Task: estimate the DFT-r2SCAN result for Cs2TiTeS2 (Cmcm).
Answer: formation energy per atom -1.52 eV per atom

Task: estimate the DFT-HSE06 result for AgCdI$_3$ (No. 148).
Answer: formation energy per atom -0.57 eV per atom

Q: What does r²SCAN+rVV10 give for RbZr8Cl8 (R-3m)?
A: The formation energy per atom is -1.53 eV per atom.

Task: estimate the r²SCAN+rVV10 result for high-temperature BaSiO$_3$.
Answer: formation energy per atom -3.27 eV per atom
As measured, BaSiO3 (P212121) has a formation enthalpy of -388.7 kcal/mol (298 K).

Q: What does DFT-r2SCAN give for Ca$_2$Ag$_5$ (No. 72)?
A: The formation energy per atom is -0.21 eV per atom.

Q: What does DFT-r2SCAN give for ordered Ta$_{0.75}$Nb$_{0.25}$N (No. 187)?
A: The formation energy per atom is -1.34 eV per atom.

Q: What does DFT-r2SCAN give for RbNb$_4$O$_{10}$ (No. 12)?
A: The formation energy per atom is -2.77 eV per atom.

Task: estimate the DFT-r2SCAN result for Ra$_3$(AsO$_4$)$_2$ (No. 166).
Answer: formation energy per atom -2.46 eV per atom

Task: estimate the DFT-r2SCAN result for ZnGeI$_4$ (No. 63).
Answer: formation energy per atom -0.45 eV per atom

Task: estimate the DFT-r2SCAN result for TiSe3 (P21/m).
Answer: formation energy per atom -0.95 eV per atom

Q: What does DFT-r2SCAN give for ThRu$_2$P$_2$ (No. 154)?
A: The formation energy per atom is -1.12 eV per atom.

Q: What does DFT-r2SCAN give for Ce$_2$Ta$_2$C$_3$ (No. 12)?
A: The formation energy per atom is -0.57 eV per atom.

Q: What does r²SCAN+rVV10 give for Hf$_3$N$_4$ (No. 166)?
A: The formation energy per atom is -1.87 eV per atom.

Task: estimate the DFT-r2SCAN result for BaSc$_4$Ru$_4$ (No. 59).
Answer: formation energy per atom -0.34 eV per atom

Task: estimate the DFT-r2SCAN result for BaScHf2N4 (P4/nmm).
Answer: formation energy per atom -1.65 eV per atom

Task: estimate the DFT-r2SCAN result for ThMg$_2$Si$_2$ (No. 164).
Answer: formation energy per atom -0.43 eV per atom

Q: What does r²SCAN+rVV10 give for PbSn(PO$_4$)$_2$ (No. 14)?
A: The formation energy per atom is -2.23 eV per atom.

Task: estimate the DFT-r2SCAN result for Na7EuBe8SiO4(AsO4)7 (I-4).
Answer: formation energy per atom -2.20 eV per atom

Q: What does r²SCAN+rVV10 give for BiInTe$_2$ (No. 166)?
A: The formation energy per atom is -0.29 eV per atom.

Q: What does DFT-r2SCAN give for Hf3C2O2 (R-3m)?
A: The formation energy per atom is -2.08 eV per atom.

Task: estimate the r²SCAN+rVV10 result for CsNaO (No. 166).
Answer: formation energy per atom -1.27 eV per atom

Q: What does r²SCAN+rVV10 give for HgMoSe$_2$ (No. 187)?
A: The formation energy per atom is -0.55 eV per atom.

Q: What does DFT-r2SCAN give for Cu$_2$ZnO$_2$ (No. 152)?
A: The formation energy per atom is -0.83 eV per atom.

Task: estimate the DFT-r2SCAN result for rock-salt YAs (Fm-3m).
Answer: formation energy per atom -1.82 eV per atom
Experiment gives it a formation enthalpy of -324 kJ/mol (298 K, thermochemical tables).

Task: estimate the DFT-r2SCAN result for Cu$_3$In (No. 221).
Answer: formation energy per atom 0.02 eV per atom

Q: What does HSEsol give for Ba$_{15}$Sc$_{16}$Ir$_4$O$_{45}$ (No. 12)?
A: The formation energy per atom is -3.10 eV per atom.

Task: estimate the DFT-r2SCAN result for ordered W$_{0.25}$Mo$_{0.75}$N (No. 186) (NSP calculation).
Answer: formation energy per atom -0.46 eV per atom

Task: estimate the r²SCAN+rVV10 result for Sc$_3$AlTe$_4$Se$_2$ (No. 141).
Answer: formation energy per atom -1.33 eV per atom

Task: estimate the r²SCAN+rVV10 result for SrBi2O4 (C2/m).
Answer: formation energy per atom -1.90 eV per atom

Q: What does DFT-r2SCAN give for NaCu$_4$Zn$_5$Sn$_2$ (No. 127)?
A: The formation energy per atom is -0.06 eV per atom.

Q: What does DFT-HSE06 give for La$_7$Ti$_8$Sb$_8$O$_{45}$(TeO$_3$) (No. 1)?
A: The formation energy per atom is -2.56 eV per atom.

Q: What does DFT-r2SCAN give for BaCu$_2$O$_4$ (No. 62)?
A: The formation energy per atom is -1.41 eV per atom.